Calculated properties

Crystal & Symmetry & System & Functional & Remark & Result & experiment \\
\hline
Al2 As3 B1 & I-4m2, tetragonal & - & HSE06@PBE & - & calculated E$_{g}$^dir 1.572 eV & - \\
half-Heusler ScNiSb & F-43m & +1% biaxial strain in the (111) plane & AM05 & doubtful: the gap is so narrow that the bands may be inverted & average electron effective mass 0.87 m0 & - \\
bcc Ta & - & pressure: 8 GPa & DFT-PBEsol & - & compression modulus 237 GPa & Ta (bcc, Im-3m) at ambient pressure: bulk modulus = 196.3 GPa (polycrystal, 298 K) \\
Pt & Fm-3m & -1.2% biaxial strain in the (001) plane & DFT-r2SCAN & - & ρ$_{0λ}$ within the basal plane 3.578 10⁻¹⁶ Ω m²; out-of-plane (c-axis) ρλ product 3.650 10⁻¹⁶ Ω m²; E$_{strained}$ − E$_{unstrained}$ 3.468 meV atom⁻¹; mean in-plane stress (negative in compression) -3.267 GPa & - \\
ordered Sc$_{0.5}$Al$_{0.5}$N & R-3m, rhombohedral & - & DFT-PBEsol & - & modulus of rigidity (Hill average) 160.4 GPa; isotropic Young's modulus in the Voigt–Reuss–Hill (VRH) scheme 391.3 GPa; elastic modulus C$_{11}$ 476.2 GPa; elastic modulus C$_{12}$ 127.1 GPa; elastic modulus C$_{13}$ 94.61 GPa & - \\
MgZnO2 & P-4m2 & - & PBE+rVV10L & - & average electron effective mass 0.26 m0 & - \\
ordered K$_{0.25}$Na$_{0.75}$Cl & Pm-3m, cubic & - & DFT-PBE & - & compression modulus 22 GPa & - \\
B2 IrAl & Pm-3m & - & RPBE & doubtful & density of electronic states g(E) within roughly 0.4 eV on either side of the Fermi level 0.287 states/eV per atom & - \\
rock-salt AgI & - & - & DFT-PBE & - & cell volume per atom 29.3 Å^3/atom & AgI (P6mm): volume = 34.45 Å³/atom (diffraction) \\
rock-salt SrO & - & - & DFT-PBEsol & - & a 5.123 Å; D$_{calc}$ 5.119 g/cc; mean NN distance 2.561 Å; d$_{min}$(O–first shell) 2.561 Å; maximum distance from O to its first-shell neighbors 2.561 Å & a = 5.16 Å (cubic), density = 4.9 g/cm³ \\
tetragonal PbTiO$_{3}$ & P4mm, tetragonal & +2.4% (001) biaxial strain & DFT-HSE06 & - & calculated E$_{g}$^dir 3.110 eV & - \\
B6 V2 Zr1 & R-3m, rhombohedral & - & DFT-PBEsol & - & cell volume per atom 8.6 Å^3/atom & - \\
Mo1 Ru3 & Pm-3m, cubic & - & CHGNet 0.3.0 (machine-learned potential) & - & cell volume per atom 14.4 Å^3/atom & - \\
Pb1 S4 Sc3 & Pm-3m, cubic & - & DFT (LDA) & doubtful: the cell and its end members may not have kept one structure & excess enthalpy over a mechanical mixture of Fm-3m ScS and Fm-3m PbS 225.0 meV atom⁻¹ & - \\
Mo1 N3 Ta2 & P-6m2, hexagonal & cell parameters taken from W$_{2}$MoN$_{3}$ & DFT-PBEsol & - & phonon-limited in-plane resistivity ρ$_{ab}$ at 300 K 44.81 micro-ohm cm; phonon contribution to the c-axis resistivity at 300 K 39.92 micro-ohm cm; λ$_{ep}$ 1.102; electron mean free path λ (300 K) 4.514 nm & - \\
anti-CdI2-type Ta$_{2}$C & - & - & AM05 & - & cell volume per atom 13.5 Å^3/atom & volume = 13.77 Å³/atom (293 K, diffraction) \\
ordered InP$_{0.5}$As$_{0.5}$ & R-3m, rhombohedral & - & DFT-PBEsol & - & compression modulus 78 GPa & - \\
rhombohedral KNbO$_{3}$ & - & (0001) biaxial strain, ε$_{∥}$ = -2.25%, ε$_{⊥}$ = 0 & DFT-PBEsol & - & average electron effective mass 0.50 m0 & - \\
rock-salt YS & - & pressure: 1.5 GPa & PET-OMAD-S (machine-learned potential) & - & compression modulus 104 GPa & YS (Fm-3m) at ambient pressure: bulk modulus = 96.95 GPa (single crystal, from ultrasonic single-crystal elastic constants) \\
Al1 Ni1 & P-6m2, hexagonal & - & DFT-r2SCAN & - & room-temperature resistivity 4.6 micro-ohm cm & Al1 Ni1 (Pm-3m): resistivity = 9.3 μΩ cm (300 K) \\
fluorite-type PtSn2 & Fm-3m & -1.5% uniaxial strain along [111] & DFT-PBEsol & - & room-temperature resistivity 11.6 micro-ohm cm & - \\
wurtzite InN & P6$_{3}$mc, hexagonal & +3.6% (0001) biaxial strain & DFT-PBEsol & - & ε$_{⊥}$ (normal to the (0001) plane) -3.021 % & - \\
Si3 V1 & I4/mmm, tetragonal & - & PET-OMat-S (machine-learned potential) & - & lowest ω$_{opt}$(Γ) (< 0 if imaginary) 71.37 cm⁻¹ & - \\
N2 Ta1 V1 & P-6m2, hexagonal & - & DFT-r2SCAN & - & lowest ω$_{opt}$(Γ) (< 0 if imaginary) 172.0 cm⁻¹; phonon-limited in-plane resistivity ρ$_{ab}$ at 300 K 28.41 micro-ohm cm; phonon contribution to the c-axis resistivity at 300 K 24.17 micro-ohm cm; λ$_{ep}$ 0.214; electron mean free path λ (300 K) 10.62 nm & - \\